Calculated properties

formula, symmetry, system, method, remark, result, observed
cubic HfAuAl, "F-43m, no. 216", +0.5% biaxial strain in the (001) plane, HSE, -, calculated minimum direct band gap 1.096 eV, -
stannite-type copper cadmium tin selenide, -, -, HSE, -, calculated minimum direct band gap 0.620 eV, "band gap 0.94 eV (stannite, 300 K, direct, average or recommended value)"
tetragonal Cu2In2SnSb, "P-4m2, no. 115", -, GGA-PBEsol, -, "in-plane ρλ product 12.90 10⁻¹⁶ Ω m²; c-axis resistivity–mean free path product 11.77 10⁻¹⁶ Ω m²; VRH Poisson's ratio 0.396; speed of sound (longitudinal, polycrystalline) 3.485 km s⁻¹; transverse wave speed cT in a polycrystalline solid 1.449 km s⁻¹; elastic-constant Debye temperature TD 175.8 K", -
cubic W3Cu, "Pm-3n, no. 223", -, r²SCAN, -, calculated density 17.12 g/cm3; average nearest-neighbor distance ⟨dNN⟩ 2.534 angstrom; lattice parameter a 4.923 angstrom; mean Cu-site bond distance (CN = 12) 2.752 angstrom, -
TaNbPd3, Cmcm, on the lattice of TaNbAu3, HSE12s, -, density of states within about 0.2 eV of the Fermi energy 0.532 states/eV per atom, -
zinc-blende indium antimonide, "F-43m, no. 216", -, r²SCAN, -, lattice parameter a 6.556 angstrom; calculated density 5.576 g/cm3; average nearest-neighbor distance ⟨dNN⟩ 2.839 angstrom; mean separation ⟨d⟩ between antimony and its 4 closest neighbors 2.839 angstrom, "a = 6.478 Å (300 K), density 5.7751 g/cm³ (zincblende, 300 K)"
L12 TiIr3, Pm-3m, at 10 GPa, CHGNet 0.3.0 (machine-learned potential), -, V/N 14.1 Å3/atom, TiIr3 (Pm-3m) at ambient pressure: volume 14.21 Å³/atom (diffraction)
orthorhombic Pd2GeSi, "Pmc2_1, no. 26", on the lattice of Ni2GeSi, r²SCAN, -, average nearest-neighbor distance ⟨dNN⟩ 2.344 angstrom; mean Pd-site bond distance (CN = 10) 2.519 angstrom, -
tetragonal Pd8B3C, "P422, no. 89", on the lattice of Co8B3C, SevenNet-l3i5 (machine-learned potential), without LO-TO splitting, maximum zone-center phonon frequency (no LO-TO splitting) 724 cm^-1, -
K2HgSnTe4, I-42m, on the lattice of Rb2HgSnTe4, PET-OMAD-S (machine-learned potential), -, lowest optical phonon frequency at Γ (imaginary shown as negative) 25.61 cm^-1, -
Zn2AsBr, I-42d, -, optPBE-vdW, -, formation enthalpy -0.54 eV atom⁻¹, -
trigonal CaMg2AsSb, "P3m1, no. 156", -, vdW-DF, -, calculated band gap Eg 1.07 eV, -
monoclinic sodium triniobate, "C2/c, no. 15", -, HISS, -, calculated minimum direct band gap 5.315 eV, -
monoclinic Pb2Cd2S3Te, "Pm, no. 6", -, HSE, -, calculated minimum direct band gap 2.061 eV, -
CaMg2Ga2N4, Cm, -, GW (G₀W₀@r²SCAN), -, calculated minimum direct band gap 2.978 eV, -
trigonal discandium carbide, "P-3m1, no. 164", -0.5% biaxial strain in the (0001) plane, r²SCAN, -, lowest optical phonon frequency at Γ (imaginary shown as negative) 205.4 cm^-1, -
trigonal Nb2VAu9, "P-3m1, no. 164", -, r²SCAN, -, net magnetization 0.73 μB per atom, -
tetragonal GaAl2P2As, "I-4m2, no. 119", +3% uniaxial strain along [110], M08-HX, -, calculated band gap Eg 4.02 eV, -
orthorhombic BaCu2In, "Pmma, no. 51", -, GGA-PBEsol, -, transverse wave speed cT in a polycrystalline solid 1.693 km s⁻¹; elastic-constant Debye temperature TD 199.6 K, -
rhombohedral SrIrCuZn, "R3m, no. 160", -, PET-MAD-S 1.6 (machine-learned potential), -, V/N 21.1 Å3/atom, -
trigonal BaMgAu2Zn2, "P-3m1, no. 164", -, r²SCAN, -, room-temperature resistivity 18.9 μΩ cm, -
cubic Ni3PdZn4As4, "P-43m, no. 215", -, MACE-MPA-0 (machine-learned potential), -, bulk modulus B 107 GPa, -
rhombohedral In3GaSe2S2, "R3m, no. 160", -1.5% uniaxial strain along [11-20], HSE06+D3(BJ), -, calculated band gap Eg 1.60 eV, -
Ta2Nb, P4/nmm, -, DFT-LDA, -, V/N 17.2 Å3/atom, -